Calculated properties

- Pb9 Si6 Sn1 in #156: PET-MAD-S 1.6 (machine-learned potential) mean atomic volume 32 Å3/atom
- Na2SeO4 in Fddd: DFT (PBE) mean atomic volume 15 Å3/atom; vs observed: volume 13.94 Å³/atom (diffraction)
- 1T-TiS2 in #164, -1% (0001) biaxial strain: r2SCAN+rVV10 mean atomic volume 19 Å3/atom; vs observed: unstrained TiS2 (P-3m1): volume 18.96 Å³/atom (diffraction)
- Hf2Zr3TaN6 in P3m1, -1.5% biaxial strain in the (0001) plane: AM05 mean atomic volume 11 Å3/atom
- Co2 Rh1 in #140: PET-OMat-S (machine-learned potential) mean atomic volume 13 Å3/atom
- rhombohedral BaTiO3, -0.8% axial strain in the [0001] direction: rigid-ion Morse (force field) (remark: doubtful) mean atomic volume 13 Å3/atom; vs observed: unstrained BaTiO3 (R3m): volume 12.84 Å³/atom (diffraction)
- Ge3 Pd1 Pt3 Si1 in #6, -1.6% (010) biaxial strain: SevenNet-l3i5 (machine-learned potential) mean atomic volume 16 Å3/atom
- B2 MgAg in #221, under an applied pressure of 8 GPa: PBE+D3(BJ) mean atomic volume 16 Å3/atom; vs observed: MgAg (Pm-3m) at ambient pressure: volume 18.16 Å³/atom (diffraction)
- Cd2 Hg1 Mg1 Te4 in #6: PET-OMat-S (machine-learned potential) mean atomic volume 36 Å3/atom
- CsCl-type LuCd in Pm-3m: r2SCAN meta-GGA mean atomic volume 24 Å3/atom
- smithsonite (ZnCO3) in #167, under an applied pressure of 15 GPa: DFT (PBEsol) mean atomic volume 8 Å3/atom; vs observed: ZnCO3 (R-3c) at ambient pressure: volume 9.39 Å³/atom (diffraction)
- Ca2 Cs1 K1 P2 in #47: DFT-LDA mean atomic volume 34 Å3/atom